Task: estimate the LDA result for HgCd3S2Te2 (Pm).
Answer: volume 27.9 Å³/atom

Experiment gives Ni3Mo (Pmmn) a volume of 11.90 Å³/atom (diffraction).
Q: What does PBEsol give for γ-Ni3Mo?
A: The volume is 11.4 Å³/atom.